Simulation summary

triclinic BC2Sc2Ta2 (P1) (on the lattice of Sc2Mo2BC2) was studied in DFT (r2SCAN), where its mean distance to the nearest neighbour equals 2.150 Å and its mean distance from the Ta site to its 4 nearest neighbours equals 2.122 Å.
Within hybrid DFT (HSE06), KCN (Cc) (at 1.5 GPa) is found to have a calculated band gap of 6.6 eV.
monoclinic ITe2 (C2/m) (+6.75% shear strain between [001] and [010]) was studied in LC-ωPBE, where its calculated band gap equals 5.4 eV. In the lab, unstrained ITe2 (phase not stated) shows a band gap of 0.69 eV (single crystal, thermal gap from conductivity, electrical conductivity vs temperature).
Within DFT-PBEsol, Mn4PtPdNi2 (Cmmm) (at 10 GPa) is found to have a lattice constant a of 5.087 Å, a lattice constant b of 10.05 Å, a lattice constant c of 3.564 Å, a density of 11.64 g/cm³, a mean distance to the nearest neighbour of 2.401 Å and a mean distance from the Mn site to its 12 nearest neighbours of 2.526 Å.
Within TM, monoclinic Cl4H2Sn2 (P2_1/c) (at 0.5 GPa) is found to have a hole mass (harmonic mean over directions) of 2.006 m_e.
Hg2PbTe3 (Cmc21) was studied in WC, where its calculated smallest direct gap equals 1.308 eV.
tetragonal Ir8Ni (I4/mmm) (-0.75% uniaxial strain along [100]) was studied in hybrid DFT (HSE06), where its calculated band gap equals 0.0 eV.
Within DFT-PBEsol, BaNa2HfSe4 (I-42m) is found to have a volume of 29 Å³ per atom.
Within DFT-PBEsol, In5As3S3 (Pmm2) is found to have a volume of 28 Å³ per atom.
TlAgPtF6 (P312) was studied in DFT (r2SCAN), where its bulk modulus equals 26 GPa.
Pt2Ti3Si4 (P3m1) was studied in PET-OMat-S (machine-learned potential), where its volume equals 17 Å³ per atom.
AgAlS2 (Pna21) (-1.5% uniaxial strain along [001]) was studied in DFT (r2SCAN), where its volume equals 21 Å³ per atom. In the lab, unstrained AgAlS2 (P3m1) shows a volume of 18.14 Å³/atom (diffraction).